| Formula | Symmetry | System | Method | Remark | Result | expt. |
|---|---|---|---|---|---|---|
| tetragonal HfS8Sn3 | P-4m2 | - | PET-MAD-S 1.6 (machine-learned potential) | doubtful: it includes the strain energy of another functional's geometry | energy of formation -0.60 eV per atom | - |
| hexagonal AsCaCdCl | P-6m2 | - | PET-OMAD-S (machine-learned potential) | - | volume 27.8 Å³ per atom | - |
| cubic CaCuH3 | Pm-3m | - | DFT-PBEsol | - | volume 9.0 Å³ per atom | - |
| hexagonal ordered Ge1.5Si1.5N4 | P-6 | +1% uniaxial strain along [0001] | DFT-PBEsol | doubtful | hole mass (harmonic mean over directions) 1.374 m_e | - |
| monoclinic FeNi5O6 | C2/m | +2% biaxial strain in the (001) plane, other dimensions held | DFT-PBE | not the ground state | largest spin moment on one atom 3.620 μB; mean in-plane stress, positive in tension 7.175 GPa | - |
| orthorhombic ordered Sn0.5Ge0.5O2 | Cmmm | - | MACE-MPA-0 (machine-learned potential) | - | bulk modulus 190 GPa | - |
| tetragonal AuCl | P42/ncm | - | MACE-MPA-0+D3(BJ) (machine-learned potential) | - | lowest optical phonon at the zone centre (negative if imaginary) 28.25 cm⁻¹ | - |
| Hf3Nb2C5 | I4/mmm | - | WC | doubtful: it includes the strain energy of another functional's geometry | energy of formation -0.86 eV per atom | - |
| double perovskite Ba2CaMoO6 | - | +1.5% biaxial strain in the (001) plane | SCAN | - | mean electron mass 0.93 electron masses | - |
| monoclinic Al2GaIn3N6 | Cm | -2.4% biaxial strain in the (001) plane | HSE06@PBE | - | calculated smallest direct gap 1.985 eV | - |
| Sr2TiSnO6 | P4mm | - | MACE-MPA-0 (machine-learned potential) | - | volume 13.1 Å³ per atom | - |
| tetragonal O2SnZn | P4mm | - | PBE+D3(BJ) | doubtful: the cell is unstable against strain in DFT | Young's modulus (Hill average) 34.57 GPa; Poisson's ratio (Hill average) 0.380 | - |
| MoReSe4 | - | 2D slab, on the lattice of MoReS4 | DFT-r2SCAN | - | work function 4.35 eV | - |
| tetragonal Au4KLaO8 | I-4 | - | MACE-MPA-0+D3(BJ) (machine-learned potential) | - | volume 14.3 Å³ per atom | - |
| cubic GeTe | F-43m | - | DFT-PBE | - | energy of formation 0.16 eV per atom | GeTe (R3m): formation enthalpy -49.6 kJ/mol (at 298 K) |
| ZnHgBr4 | - | sheet, +3.6% biaxial strain in its plane | DFT-PBEsol | doubtful | mean electron mass 0.38 electron masses | - |
| hexagonal AlBP2 | P-6m2 | - | PBE+D3(BJ) | - | lowest optical phonon at the zone centre (negative if imaginary) -244.7 cm⁻¹ | - |
| monoclinic SSeSn | P2/m | - | PBE+D3(BJ) | doubtful | volume 24.1 Å³ per atom | - |
| trigonal CGe2Si | P3m1 | - | r2SCAN+rVV10 | - | density of states within about 0.2 eV of the Fermi level 0.305 states/eV per atom; mean Fermi velocity 8.203 10⁵ m/s | - |
| SnSi4C5 | P3m1 | - | PET-OMat-S (machine-learned potential) | - | elastic constant C44 130.1 GPa; Poisson's ratio (Hill average) 0.172; Vickers hardness (empirical estimate) 22.70 GPa; longitudinal speed of sound in a polycrystal 9.543 km/s; transverse speed of sound in a polycrystal 6.006 km/s; elastic Debye temperature 869.5 K | - |
| Cu2ZnSnS4 | I-42m | - | vdW-DF-cx | - | energy of formation -0.59 eV per atom | Cu2ZnSnS4 (I-4): formation enthalpy -468 kJ/mol (at 298 K, by reaction calorimetry from simple sulphides) |
| orthorhombic Al5Cu5Ni2Zr | Imm2 | - | DFT-PBE | - | net moment 0.00 μB per atom | - |
| 2H β-GaSe | - | - | DFT (LDA) | without LO-TO splitting | top optical phonon 317 cm⁻¹ | highest zone-centre phonon 306.4 cm⁻¹ (hexagonal layered (beta), single crystal, Raman scattering) |
| rutile-type F2Ni | - | +1.6% biaxial strain in the (001) plane | DFT-PBEsol | - | volume 11.1 Å³ per atom | unstrained F2Ni (P42/mnm): volume 11.11 Å³/atom (diffraction) |